Computed values

When CuPt-ordered GaAlAs2 is calculated with LDA, the mean atomic volume is 22.4 A^3/atom.
We ran PBEsol on Ta3FeS6 (P6_322) (uniaxial strain ∥ [0001]: -1.5%) and found that its mean atomic volume is 15.7 A^3/atom.
We ran PBEsol on FeTe (iron telluride) (F-43m) (remark: not the ground state) and found that its mean atomic volume is 24.2 A^3/atom. Measurements on FeTe (P63/mmc) find a volume of 17.67 Å³/atom (diffraction).
We ran SevenNet-l3i5 (machine-learned potential) on LaYFe2O6 (P-3m1) (remark: not the ground state) and found that its lowest ω_opt(Γ) (< 0 if imaginary) is 81.83 cm-1.
We ran PET-OMat-S (machine-learned potential) on Ag2AuBi (F-43m) and found that its elastic constant C11 is 60.16 GPa, its elastic constant C12 is 77.96 GPa and its elastic constant C44 is 10.83 GPa.
We ran PBEsol on rock-salt TiC (Fm-3m) (+1.5% biaxial strain in the (001) plane, other dimensions held) and found that its mean distance to the closest neighbouring atom is 2.147 Å, its shortest C–neighbor distance in the first coordination shell is 2.147 Å and its first-shell C bond distance (max.) is 2.179 Å.
We ran PBEsol on TlInZr2O6 (Amm2) and found that its formation energy is -2.41 eV/atom.
We ran PW91 on W3Mo5N8 (P-3m1) (remark: doubtful: it includes the strain energy of another functional's geometry) and found that its ΔE vs. Cm order is 9.033 meV atom⁻¹.
When GaB3N2Sb2 (Cm) is calculated with PBE+D3(BJ), the average first-shell bond length around the Sb site is 2.420 Å.
We ran r²SCAN on CoAl (cobalt aluminide) (P3m1) and found that its D(E) averaged from about 0.2 eV below to about 0.2 eV above EF is 0.727 states/eV per atom, its mean magnitude of the group velocity on the Fermi surface is 2.734 10⁵ m/s, its DOS spin polarization near EF is -57.38 % and its maximum site-projected spin moment is 1.711 μ_B.
When MgCdSe2 (P3m1) (-0.75% biaxial strain in the (11-20) plane) is calculated with PBE, the out-of-plane strain ε⊥ for the (11-20) orientation is 0.790 %.
We ran PBE+D3 on MgZnPF (P-6m2) and found that its elastic constant C33 is 165.7 GPa and its elastic constant C44 is 26.19 GPa.